Formula & Space group & measured & Method & Atomic volume [A^3/atom] \\
\hline
Hf3ZrZnGa11 & P4mm & - & r²SCAN & 16.7 \\
Ruddlesden–Popper Sr3Ti2O7 & I4/mmm & volume 12.92 Å³/atom (diffraction) & r²SCAN & 12.9 \\
Cu(IO₃)₂ & No. 11 & - & r2SCAN+U+rVV10 & 14.1 \\
Cd3BeTe4 & I-42m & - & r2SCAN+rVV10 & 31.0 \\
Ca3AsBr3 & Pm-3m & - & r²SCAN & 29.7 \\
Y₄CoTe & No. 160 & - & r²SCAN & 27.1 \\
NiVO₄ & No. 63 & - & r2SCAN+U & 11.2 \\
stibnite-type BiSbSe₃ & - & - & r2SCAN+rVV10 & 28.0 \\
MgInF₅ & No. 15 & - & r2SCAN+rVV10 & 13.8 \\
Mn₄Co₅Ga & No. 166 & - & r²SCAN & 11.7 \\
Bi2WO6 & C2/m & volume 14.40 Å³/atom (diffraction) & r²SCAN & 13.8 \\
Hf₃TiC₄ & No. 65 & - & r²SCAN & 11.9 \\
LiAg₄F₇ & No. 1 & - & r²SCAN & 13.3 \\
MnAs2O6 & P-31m & - & r2SCAN+U & 10.5 \\
LaSiTe3 & P21/c & - & r2SCAN+rVV10 & 32.1 \\
calcite-type FeBO₃ & No. 167 & volume 8.95 Å³/atom (diffraction) & r2SCAN+U & 9.0 \\